| formula | space group | theory | remark | result | experimental value |
|---|---|---|---|---|---|
| K2Si2O5 | Cc, monoclinic | RPBE | it relaxed far from the starting structure | unit-cell edge length a 17.090 Å; b 11.602 Å; cell length c 10.288 Å; ∠(a, c) 116.61 deg | - |
| elpasolite Cs2NaBiCl6 | - | LAK | - | unit-cell edge length a 10.827 Å | a = 10.839 Å (cubic double perovskite, single crystal, 300 K, X-ray diffraction) |
| zircon TbVO4 | - | PBE+D3 | - | unit-cell edge length a 7.175 Å; cell length c 6.305 Å | a = 7.166, c = 6.317 Å (zircon, powder x-ray diffraction) |
| NiCr2O4 | Fd-3m | DFT (LDA) | - | unit-cell edge length a 8.073 Å | a = 8.32 Å (H1_1 (spinel type), diffraction) |
| aragonite-type SrCO3 | - | MS2 | - | unit-cell edge length a 6.007 Å; b 5.106 Å; cell length c 8.433 Å | a = 5.11 Å (oP20, on the paper's own axes) |
| beta-PbO2 | P4_2/mnm, tetragonal | revPBE | - | unit-cell edge length a 5.138 Å; cell length c 3.446 Å | a = 4.941, c = 3.374 Å (plattnerite) |
| Cs2CdGe3S8 | P2_12_12_1, orthorhombic | r2SCAN0 | - | unit-cell edge length a 7.480 Å; b 13.051 Å; cell length c 17.136 Å | a = 7.419, b = 12.51, c = 17.084 Å (293 K, diffraction, on the paper's own axes) |
| matlockite-type BaClF | - | DFT (LDA) | - | unit-cell edge length a 4.282 Å; cell length c 7.042 Å | a = 4.38, c = 7.23 Å (E01 type, X-ray diffraction) |
| B2 YMg | Pm-3m | r2SCAN+rVV10 | - | unit-cell edge length a 3.804 Å | a = 3.789 Å (diffraction) |
| trigonal Te | P3_121, trigonal | hybrid DFT (HSE06) | - | unit-cell edge length a 4.667 Å; cell length c 5.806 Å | a = 4.456, c = 5.928 Å (293 K, selected value from a critical compilation) |
| H-phase Ti2CS | - | vdW-DF3-opt2 | - | unit-cell edge length a 3.184 Å; cell length c 11.201 Å | a = 3.209, c = 11.21 Å (Ti4C2S2 type, 298 K) |
| rocksalt RbI | - | MS2 | - | unit-cell edge length a 7.377 Å | a = 7.34 Å (rock-salt, 298 K, powder X-ray diffraction) |